Li2Zn2AsP [P-4m2], 1 + 1 superlattice by PET-MAD-S 1.6+D3(BJ) (machine-learned potential) => energy of formation -0.67 eV per atom
Nb2MoB6 [#166] by PBEsol => density 7.146 g/cm³, mean distance to the nearest neighbour 1.969 Å, lattice constant a 5.318 Å, lattice constant c 9.866 Å, mean distance from Nb to its 12 nearest neighbours 2.420 Å, mean distance from Mo to its 12 nearest neighbours 2.414 Å
Y2C (diyttrium carbide) [#166], (0001) biaxial strain, ε = -1% by PBEsol => strain normal to the (0001) plane 0.409 %
KLiTe [#129] by r2SCAN => volume 30.0 Å³ per atom [measured: volume 30.12 Å³/atom (diffraction)]
Al2PAs [P3m1], +3.6% biaxial strain in the (0001) plane by GW (G₀W₀@PBE) => calculated band gap 2.04 eV
AlBNP [#156] by HSE06 => calculated smallest direct gap 2.286 eV
B1 titanium monocarbide by r2SCAN => resistivity at 300 K 11.8 μΩ cm [measured: resistivity 70 μΩ cm (ceramic, 293 K)]
wurtzite boron phosphide by PBEsol => calculated smallest direct gap 2.690 eV [measured: BP (F-43m): smallest direct gap 4.25 eV (film, photo- and electroreflectance)]